{"compound": "BC8 carbon", "method": "PBE+D3", "calculated band gap [eV]": 2.47, "lab value": "C (diamond, Fd-3m): band gap 5.5 eV"}
{"compound": "Ag₅InPO₆", "space_group": "P312, No. 149", "method": "LAK", "calculated band gap [eV]": 0.00}
{"compound": "sodium lanthanum titanate", "space_group": "Fm-3m, No. 225", "system": "P = 3 GPa", "method": "DFT-r2SCAN", "calculated band gap [eV]": 2.27}
{"compound": "Mg₂AsI", "space_group": "R3m, No. 160", "method": "GW (G0W0 from PBEsol)", "calculated band gap [eV]": 1.67}